{"compound": "HfPtSi", "space_group": "F-43m", "method": "DFT (PBE)", "average volume per atom [Å3/atom]": 19.0, "experiment": "HfPtSi (Pnma): volume = 15.91 Å³/atom (diffraction)"}